DFT results

- monoclinic zirconium oxide, at 12 GPa: PET-OMAD-S (machine-learned potential) (remark: without LO-TO splitting) maximum zone-center phonon frequency (no LO-TO splitting) 738 1/cm; vs measured: ZrO2 (monoclinic, P21/c) at ambient pressure: highest zone-centre phonon = 753 cm⁻¹ (powder, Raman spectroscopy)
- Rb3As [P63/mmc]: PET-OMAD-S (machine-learned potential) (remark: without LO-TO splitting) maximum zone-center phonon frequency (no LO-TO splitting) 98 1/cm
- LiF (lithium fluoride): DFT (PBEsol) (remark: without LO-TO splitting) maximum zone-center phonon frequency (no LO-TO splitting) 315 1/cm; vs measured: highest zone-centre phonon = 305.2 cm⁻¹
- cubic Ca2Si (dicalcium silicide) [Fm-3m]: DFT (PBE) (remark: without LO-TO splitting) maximum zone-center phonon frequency (no LO-TO splitting) 215 1/cm
- cubic KNa2Sb [Fm-3m], at 3 GPa: DFT (PBEsol) (remark: without LO-TO splitting) maximum zone-center phonon frequency (no LO-TO splitting) 174 1/cm
- trigonal PdTe2 (palladium ditelluride) [P-3m1], biaxial ε_∥ = +0.8%, (0001) plane: DFT (PBEsol) (remark: without LO-TO splitting) maximum zone-center phonon frequency (no LO-TO splitting) 181 1/cm
- rock-salt BaO [Fm-3m]: PET-OMAD-S (machine-learned potential) (remark: without LO-TO splitting) maximum zone-center phonon frequency (no LO-TO splitting) 85 1/cm; vs measured: highest zone-centre phonon = 146 cm⁻¹ (infrared TO mode)
- TaCo2Al [P4/mmm]: r2SCAN meta-GGA (remark: without LO-TO splitting) maximum zone-center phonon frequency (no LO-TO splitting) 358 1/cm
- CaMg2Sb2 [P-3m1]: DFT (PBEsol) (remark: without LO-TO splitting) maximum zone-center phonon frequency (no LO-TO splitting) 244 1/cm
- Ga3AlP4 [P3m1]: PET-OMAD-S (machine-learned potential) (remark: without LO-TO splitting) maximum zone-center phonon frequency (no LO-TO splitting) 434 1/cm
- cubic Rb2PdF6 [Fm-3m]: DFT (PBEsol) (remark: without LO-TO splitting) maximum zone-center phonon frequency (no LO-TO splitting) 590 1/cm
- hexagonal LiBC (lithium borocarbide) [P63/mmc], at 3 GPa: DFT (PBEsol) (remark: without LO-TO splitting) maximum zone-center phonon frequency (no LO-TO splitting) 1198 1/cm; vs measured: LiBC (hexagonal layered, P63/mmc) at ambient pressure: highest zone-centre phonon = 1174 cm⁻¹ (powder, 300 K, infrared reflectivity with oscillator fit)
- NaInO2 [R-3m]: DFT (PBEsol) (remark: without LO-TO splitting) maximum zone-center phonon frequency (no LO-TO splitting) 474 1/cm
- half-Heusler HfPtGe [F-43m]: MACE-MPA-0 (machine-learned potential) (remark: without LO-TO splitting) maximum zone-center phonon frequency (no LO-TO splitting) 170 1/cm
- trigonal Sc2AlN3 [P-3m1], biaxial ε_∥ = +2%, (10-10) plane: DFT (PBEsol) (remark: without LO-TO splitting) maximum zone-center phonon frequency (no LO-TO splitting) 679 1/cm
- orthorhombic TiTa2 [Cmcm]: DFT (PBEsol) (remark: without LO-TO splitting) maximum zone-center phonon frequency (no LO-TO splitting) 216 1/cm